Simulation summary

PBEsol+D3 run on ZnIn2S2Se2 [P1, triclinic], under an applied pressure of 2 GPa finished: mean atomic volume = 22.9 A^3/atom
r2SCAN meta-GGA run on SrAgGe3 [I4mm, tetragonal] finished: mean atomic volume = 22.0 A^3/atom
SG4 run on Sc2RhPd [Fm-3m, cubic] finished: mean atomic volume = 16.9 A^3/atom
WC run on TiPd5 [Cmmm] finished: mean atomic volume = 14.6 A^3/atom
PET-OMat-S (machine-learned potential) run on Y2CoZnC [P4/mmm] finished: mean atomic volume = 18.0 A^3/atom
OFR2 run on Ta4CSb2P [P-3m1, trigonal] finished: mean atomic volume = 17.1 A^3/atom
r²SCAN+SOC run on FrYSe2 [R-3m, rhombohedral], [11-20] axis strained uniaxially by -0.8% finished: mean atomic volume = 33.3 A^3/atom
DFT-LDA run on RbKZnO2 [I4mm] finished: mean atomic volume = 20.2 A^3/atom
GGA-PBEsol run on CaAg2Ge2 [I4/mmm] finished: mean atomic volume = 19.8 A^3/atom [experiment: volume 20.49 Å³/atom (diffraction)]
HSE06 hybrid DFT run on Sc6O [P-31m, trigonal], [0001] axis strained uniaxially by -4.5% finished: mean atomic volume = 20.6 A^3/atom
EAM (force field) run on Zr2PdAl3 [R-3m, rhombohedral] (remark: doubtful: it relaxed to a cell whose proportions differ from the given one's by over 8%) finished: mean atomic volume = 18.3 A^3/atom
MACE-MPA-0 (machine-learned potential) run on TlScF6 [R-3, rhombohedral], under an applied pressure of 10 GPa finished: mean atomic volume = 12.8 A^3/atom
r2SCAN meta-GGA run on AgPtNiZn [I-4m2] finished: mean atomic volume = 14.0 A^3/atom
optB88-vdW run on Au2WS4 [I-42m, tetragonal] finished: mean atomic volume = 24.0 A^3/atom
r2SCAN meta-GGA run on CsGeSbBr6 [P312] finished: mean atomic volume = 41.5 A^3/atom
r²SCAN+rVV10+SOC run on Mg2Zn3S3Se2 [R3m] finished: mean atomic volume = 21.8 A^3/atom
GAM run on Bi2O2Se [I4/mmm] finished: mean atomic volume = 20.2 A^3/atom [experiment: volume 18.49 Å³/atom (diffraction)]
PET-OMat-S (machine-learned potential) run on RhTeS2 [C2/m, monoclinic], biaxial ε_∥ = +1.6%, (001) plane finished: mean atomic volume = 21.9 A^3/atom
r2SCAN meta-GGA run on Zn2SeTe [Pmn21, orthorhombic] finished: mean atomic volume = 25.5 A^3/atom
optB86b-vdW run on CdHg3O4 [Pm, monoclinic], biaxial ε_∥ = -1%, (010) plane finished: mean atomic volume = 15.5 A^3/atom
r2SCAN meta-GGA run on Ba4N2HI [R-3m, rhombohedral] finished: mean atomic volume = 27.9 A^3/atom
EAM (force field) run on D019 titanium trialuminide finished: mean atomic volume = 17.3 A^3/atom
vdW-DF3-opt2 run on Ga5As4Sb [I-4m2] finished: mean atomic volume = 24.4 A^3/atom
SCAN run on NaSrP [F-43m] finished: mean atomic volume = 29.0 A^3/atom